First-principles data

| crystal | space group | system | theory | remark | volume [Å³/atom] | measured |
|---|---|---|---|---|---|---|
| Na2CuTlF6 | Fm-3m | - | PBEsol | - | 15.5 | - |
| VCu3 | P63/mmc | - | PBEsol | not the ground state | 12.0 | - |
| AlCo₃Mn₂ | Cmmm, #65 | - | PBEsol | - | 11.1 | - |
| Rh₂Y₅O₁₂ | C2/m, #12 | at a pressure of 16 GPa | PBEsol | doubtful | 11.8 | - |
| LaCu2AsP | Cmcm | - | PBEsol | - | 17.3 | - |
| InCdSbSe | R3m, #160 | - | rMS-RPBEl | - | 32.9 | - |
| Sn₂Al₄CoGd₂ | I4/mmm, #139 | - | MACE-MPA-0 (machine-learned potential) | - | 20.7 | - |
| TiBaS₄ | C2/c, #15 | - | MACE-MPA-0 (machine-learned potential) | - | 27.8 | - |
| NbNaO₂ | P6̄m2, #187 | - | HISS+SOC | - | 10.9 | NbNaO2 (P63/mmc): volume = 11.01 Å³/atom (diffraction) |
| Hf2MnRh | P4/mmm | - | PBEsol | - | 15.8 | - |
| SrTa4O11 | P6322 | at 4 GPa | HSE06 | - | 12.8 | SrTa4O11 (P6322) at ambient pressure: volume = 13.05 Å³/atom (295 K, diffraction) |
| Sn₇C | Pmm2, #25 | - | PBEsol | - | 29.1 | - |